DFT results

compound  symmetry  system  experiment  functional  remark  result
W5Si2  P4/nmm, tetragonal  -  -  r²SCAN  -  formation enthalpy -0.13 eV/atom
SnBiTe3  R-3, rhombohedral  (0001) facet  -  r²SCAN+rVV10  -  specific surface energy 0.15 J m⁻²
IrCa3LiO6  R-3c, rhombohedral  -  -  r²SCAN  -  total magnetic moment per atom 0.00 μ_B/atom
V2OS3  P21/m, monoclinic  -  -  r²SCAN+rVV10  -  volume 16.8 Å³ per atom
TcNdAsO  P4/nmm, tetragonal  double counting: fixed, kelvin: 600  -  PBEsol+DMFT at 600 K with a fixed double counting  4f levels left out  minimum of the magnetic-ion character at the VBM and at the CBM (DMFT, 0 if gapless or if the gap is set by a wide band) 0.00 %
Fe4Cu3BiO12  Im-3, cubic  (110) facet  -  r²SCAN+U  may be polar  specific surface energy 1.20 J m⁻²
Fe3Sb  P63/mmc, hexagonal  -  -  r²SCAN  -  total magnetic moment per atom 2.04 μ_B/atom
Al2NbTi2  Pmn21, orthorhombic  -  -  PBEsol  -  formation enthalpy -0.34 eV/atom
SnZrS3  Pnma, orthorhombic  -  -  r²SCAN  -  r2SCAN high-frequency relative permittivity 7.83
SnGaO2  P21/c, monoclinic  -  -  r²SCAN+rVV10  -  formation enthalpy -1.65 eV/atom
Ta4Si  P4/mcc, tetragonal  -  -  r²SCAN  -  total magnetic moment per atom 0.00 μ_B/atom
CuBS2  P63/m  -  -  r²SCAN  -  volume 19.6 Å³ per atom
Ba2CrNb4O9  Pmmm  double counting: following, bands: pbesol, kelvin: 600  -  PBEsol+DMFT at 600 K, paramagnetic  -  PM-state E_gap (DMFT) 0.0 eV; long-lived local magnetic moment (DMFT) 1.55 μ_B; equal-time local moment from DMFT 2.19 μ_B
Cs4CaCr3I12  Im-3  -  -  r²SCAN+rVV10  -  total magnetic moment per atom 0.60 μ_B/atom
Re4Sb2Se11  P1, triclinic  -  -  optB86b-vdW  -  density 7.34 g/cc; formation energy ΔEcp relative to the most competing phases 46 meV per atom
CrFeSr2O5  Ima2, orthorhombic  -  -  r²SCAN+U  -  density 5.02 g/cc
OsRe4WC4  P-6m2, hexagonal  -  -  r²SCAN  -  total magnetic moment per atom 0.00 μ_B/atom
NbPdO4  P2/c, monoclinic  -  -  r²SCAN  -  theoretical Eg^dir 0.42 eV
IrSr3O5  Immm, orthorhombic  -  -  r²SCAN  -  magnetization 0.00 T; magnetic energy difference ΔE = E_other − EFM (lowest-energy other order) -27 meV per magnetic atom
Ga2Mo4Ti  Pmm2, orthorhombic  -  -  r²SCAN  -  volume 15.1 Å³ per atom
NiLa3Ge2  Pnma, orthorhombic  -  -  r²SCAN  -  volume 26.3 Å³ per atom
Ru2Si  Pnma  no spin  -  r²SCAN  -  theoretical electronic band gap 0.00 eV
GaAgO2  I-42d, tetragonal  -  -  r²SCAN+rVV10  -  formation enthalpy -1.36 eV/atom
FeMoSr  Imma, orthorhombic  -  -  r²SCAN  -  density 6.44 g/cc; formation energy ΔEcp relative to the most competing phases 715 meV per atom; E_coh per atom 3.31 eV/atom; electronic density of states at the Fermi level N(EF) 0.79 per eV per atom
Mn4NbHf  P63mc, hexagonal  -  -  PBEsol  -  shear modulus of elasticity 69 GPa; elastic modulus 187 GPa
Mn3IrSi  P213  (100) surface  -  r²SCAN  -  work function 4.09 eV
PbK4O4  P-1, triclinic  (101) facet  -  r²SCAN  -  ionisation energy 3.60 eV
MnLaF6  P4/nmm, tetragonal  -  -  r²SCAN+U  -  theoretical electronic band gap 3.26 eV
Mg2Si3B4F28  P3, trigonal  -  -  G0W0 with the Bethe-Salpeter equation (from r²SCAN)  -  theoretical G0W0+BSE optical gap 11.33 eV; lowest direct exciton energy (G0W0+BSE) 11.33 eV; theoretical electron–hole binding energy counted in the optical gap E_opt 2.47 eV
CsK4GeO3N2H3  P1, triclinic  -  -  r²SCAN  -  shear modulus of elasticity 11 GPa; elastic modulus 28 GPa
NbGe3  I4/mmm  -  -  r²SCAN  -  total magnetic moment per atom 0.00 μ_B/atom
Mg3Sb2  P-3m1  -  volume = 26.18 Å³/atom (diffraction)  r²SCANh  -  volume 26.1 Å³ per atom